First-principles data

zinc-blende AlP (space group F-43m), (001) in-plane biaxial strain of -1.6% by DFT (LDA) → average electron effective mass 0.33 mₑ
Ag3 Ni1 (space group Pmm2) by PET-OMat-S (machine-learned potential) (remark: without LO-TO splitting) → highest Γ-point phonon frequency 191 cm^-1
BaSrHfSnO6 (space group P42/m) by LAK (remark: doubtful: it includes the strain energy of another functional's geometry) → energy relative to the ordered I-4 structure -0.213 meV per atom
Co1 Cr1 O4 Pt2 (space group C2/m), (001) in-plane biaxial strain of -1.5% by DFT-PBEsol → longest O–X distance (X = first-shell neighbor) 1.979 Å, strain perpendicular to the (001) plane 1.777 %
Al1 Hf2 In1 O6 (space group P4/mmm) by DFT (LDA) → DOS near E_F (about ±0.2 eV) 0.069 states/eV per atom
tetragonal perovskite PbTiO3, (001) in-plane biaxial strain of -1% by DFT (LDA) → cell volume per atom 12.2 Å^3/atom [lab value: unstrained PbTiO3 (P4mm): volume 12.68 Å³/atom (298 K, diffraction)]
hydrophilite (CaCl2), (100) in-plane biaxial strain of +2% by DFT-PBEsol → unit-cell parameter a 6.026 Å, unit cell dimension b 6.530 Å, unit-cell edge length c 4.208 Å, D_calc 2.226 g/cm3, mean nearest-neighbor separation 2.726 Å, shortest bond length from Cl to its first coordination sphere 2.726 Å [lab value: CaCl2 (Pnnm): a = 6.24, c = 4.2 Å (on the paper's own axes); unstrained CaCl2 (hydrophilite, Pnnm): density 2.152 g/cm³ (given as specific gravity)]
simple cubic Ge (space group Pm-3m) by LAK → cell volume per atom 20.4 Å^3/atom [lab value: Ge (Fd-3m): volume 22.63 Å³/atom (298 K, diffraction)]
O4 Pb1 Si1 (space group Pmn21) by DFT-PBE (remark: doubtful: it includes the strain energy of another functional's geometry) → ΔE_f -1.44 eV atom⁻¹
Te (space group Pm-3m), -0.75% biaxial strain in the (110) plane by MS2 → DOS near E_F (about ±0.2 eV) 0.547 states/eV per atom, E_strained − E_unstrained 1.049 meV per atom, avg. in-plane stress (+ = tension) -0.530 GPa
Ag1 Al1 Co1 (space group Pm), at p = 2.5 GPa by DFT-PBE → calculated E_g 0.00 eV
Br1 I2 Pb1 Rb1 (space group P4/mmm) by GW (G₀W₀@LDA) → calculated E_g 2.09 eV